Simulation summary

SnHf2S2Se4 in C2 was studied in r²SCAN+D3(BJ), where its mean electron mass equals 0.46 electron masses. BHfNNb in #160 was studied in HSE, where its theoretical band gap equals 0.00 eV. MgTiCu4In2 in P4/mmm was studied in HSE, where its bulk modulus equals 101 GPa. Within DFT-LDA, In2Al2SSe3 in Cm (remark: doubtful) is found to have a mean electron mass of 0.41 electron masses. Mo2GeSi3 in C2 (on the lattice of Ti2GeSi3) was studied in DFT-LDA, where its density of states within about 0.2 eV of the Fermi level equals 0.147 states/eV per atom. In4K in #139 was studied in r²SCAN, where its lowest optical phonon at the zone centre (negative if imaginary) equals 37.60 cm⁻¹, its resistivity from phonons at 300 K (in the basal plane) equals 15.25 μΩ cm, its resistivity from phonons at 300 K (along c) equals 57.19 μΩ cm, its electron-phonon coupling constant λ equals 0.375 and its electrons' mean free path at 300 K equals 12.18 nm. Au3In in #139 was studied in HSE, where its energy of formation equals -0.15 eV per atom. Bi4MgO8 in #2 ((001) in-plane biaxial strain of -2%) was studied in r²SCAN, where its volume equals 14.8 Å³ per atom. Within HSE, MgBeZnSe3 in P3m1 (+3.6% shear strain between [1-100] and [0001]) is found to have a theoretical smallest direct gap of 3.191 eV. Within HSE, Cl6GeSbTl in #149 is found to have a theoretical smallest direct gap of 3.422 eV. Al2In2N3Sb in #6 ((100) in-plane biaxial strain of -1.5%) was studied in r²SCAN, where its density of states within about 0.2 eV of the Fermi level equals 0.141 states/eV per atom and its mean in-plane stress, positive in tension equals -3.196 GPa. Within PBEsol+D3(BJ), hexagonal K3Sb is found to have a volume of 38.9 Å³ per atom. In experiments on K3Sb (P63/mmc), the volume is 42.02 Å³/atom (diffraction). Within r²SCAN, NaO in #187 is found to have a static permittivity of 6.3. Within r²SCAN, Rh2CuAl in P4mm is found to have a resistivity times mean free path, ρλ (in the basal plane) of 6.417 10⁻¹⁶ Ω m² and a resistivity times mean free path, ρλ (along c) of 31.95 10⁻¹⁶ Ω m². Be5Hg3S5Se3 in #156 was studied in GGA-PBEsol, where its energy of formation equals -0.55 eV per atom. Within HSE, AsB2N in #115 is found to have a theoretical band gap of 0.65 eV. Within r²SCAN, AgAsCaO4 in #82 is found to have a hole mass (harmonic mean over directions) of 4.834 m_e, a shear modulus (Hill average) of 5.72 GPa, a Young's modulus (Hill average) of 16.53 GPa, an elastic constant C11 of 77.62 GPa and an elastic constant C12 of 56.30 GPa. C2NTi3 in #164 (uniaxial strain ∥ [1-100]: +0.8%) was studied in GFN1-xTB (tight binding), where its lowest optical phonon at the zone centre (negative if imaginary) equals 141.2 cm⁻¹. Within PBEsol+DMFT, CdCu3S6Zn2 in #156 is found to have a largest lasting moment of a d shell in the paramagnet of 0.011 μB, a largest instantaneous moment of a d shell of 0.337 μB and a mass enhancement of the quasiparticles of 1.002. Within PET-MAD-S 1.6 (machine-learned potential), BaCl4Sr in #129 (periodic 2/2 multilayer) is found to have an energy of formation of -2.92 eV per atom. Within HSE, As5Ga6Sb in #115 is found to have a theoretical smallest direct gap of 1.016 eV. Ag4HfMg in #65 was studied in r²SCAN, where its lowest optical phonon at the zone centre (negative if imaginary) equals 31.64 cm⁻¹. Within GGA-PBEsol, NbV2Si6 in C222 (remark: without LO-TO splitting) is found to have a top optical phonon of 434 cm⁻¹. Within GGA-PBEsol, MgCd2ZnSO3 in Pm (+0.8% uniaxial strain along [010]) (remark: without LO-TO splitting) is found to have a top optical phonon of 517 cm⁻¹. NZr2 in #136 was studied in r²SCAN, where its density of states within about 0.4 eV of the Fermi level equals 0.462 states/eV per atom. Within PET-OMat-S (machine-learned potential), CaIr4Y in #216 (biaxially strained by +3% in the (001) plane, cell otherwise fixed) (remark: without LO-TO splitting) is found to have a top optical phonon of 206 cm⁻¹. Within GGA-PBEsol, HgMgTe2 in #122 is found to have an elastic Debye temperature of 151.1 K. Within r²SCAN, La2Ti4Co3Ir in Amm2 is found to have a mean distance from Co to its 5 nearest neighbours of 2.465 Å. Si3GeSn2 in I-4m2 was studied in DFT-LDA, where its shear modulus (Hill average) equals 44.40 GPa, its Young's modulus (Hill average) equals 110.2 GPa, its elastic constant C11 equals 136.2 GPa, its elastic constant C12 equals 26.00 GPa and its elastic constant C13 equals 49.63 GPa. Within HSE12, IrPt10Rh in #12 is found to have a theoretical band gap of 0.00 eV. pyrite-type N2Si (uniaxial strain ∥ [110]: +1%) was studied in MACE-MPA-0+D3(BJ) (machine-learned potential), where its energy relative to the unstrained cell equals 1.280 meV/atom and its uniaxial stress, positive in tension equals 5.538 GPa. GaInSe3TeZn in #1 was studied in r²SCAN, where its static permittivity equals 10.4.